Simulation summary

WNiO4 [P2/c, monoclinic], biaxially strained by +1.5% in the (001) plane; PET-OMat-S (machine-learned potential); total energy per atom referenced to zero strain: 4.051 meV/atom; average in-plane stress (tensile positive): 3.724 GPa
MgCdSSe [P3m1], +2.4% biaxial strain in the (10-10) plane, other dimensions held; vdW-DF-cx; theoretical band-gap energy: 1.29 eV
ZnSiO3 [Ibam, orthorhombic], -1.2% uniaxial deformation along [001]; HSE06@PBE; theoretical lowest direct band-gap energy E_dir: 5.484 eV
SnCSi [C2/m, monoclinic]; PET-OMat-S (machine-learned potential); lowest zone-center optical phonon frequency (negative if imaginary): 124.3 1/cm
rock-salt TiN [Fm-3m], -1% uniaxial strain along [001]; PW91 (remark: without LO-TO splitting); top zone-centre optical mode: 534 1/cm
NiPtSi [F-43m, cubic], biaxially strained by +3% in the (110) plane; DFT (r2SCAN); DOS within ~0.2 eV of EF: 0.428 states/eV per atom; ⟨vF⟩: 6.454 10⁵ m/s
w-BN [P6_3mc, hexagonal]; DFT (LDA); theoretical band-gap energy: 4.97 eV [expt.: BN (hexagonal, P63/mmc): band gap 6.4 eV (approximate)]
CdHg2Zn2S5 [Imm2], -0.75% biaxial strain in the (010) plane; PET-MAD-S 1.6 (machine-learned potential); cell volume per atom: 22.9 Å³/atom
Nb2O5 [Pmmn, orthorhombic]; PET-OMAD-S (machine-learned potential); cell volume per atom: 13.9 Å³/atom [expt.: Nb2O5 (C2/c): volume 11.91 Å³/atom (diffraction)]
ZrGeO4 [Pmmn, orthorhombic]; revTPSS; theoretical lowest direct band-gap energy E_dir: 1.319 eV
Mg2Pb [Fm-3m], at 4.5 GPa; DFT (r2SCAN); lattice parameter a: 6.624 angstrom; density: 5.845 g/cm3; ⟨dNN⟩: 2.868 angstrom; minimum distance from Pb to its nearest neighbors: 2.868 angstrom; maximum first-shell Pb–neighbour separation r_max: 2.868 angstrom; (V − V0)/V0: -8.381 % [expt.: Mg2Pb (Fm-3m) at ambient pressure: a = 6.86 Å; Mg2Pb (antifluorite, Fm-3m) at ambient pressure: density 5.1 g/cm³]
MgZnO2 [R-3m], -3% biaxial strain in the (0001) plane; SevenNet-0 (machine-learned potential); cell volume per atom: 9.5 Å³/atom
PbSi6C7 [R3m, rhombohedral]; MACE-MPA-0 (machine-learned potential); compression modulus: 204 GPa
SnTiPbSrO6 [P4mm, tetragonal]; DFT-PBEsol (remark: doubtful); mh* (harmonic average over directions): 1.361 m₀
Ga3PAsSb [P3m1]; MS2 (remark: doubtful: it includes the strain energy of another functional's geometry); ΔHf: -0.24 eV/atom
Sr2RuNbO6 [P4/mmm]; MACE-MPA-0 (machine-learned potential); lowest zone-center optical phonon frequency (negative if imaginary): 60.60 1/cm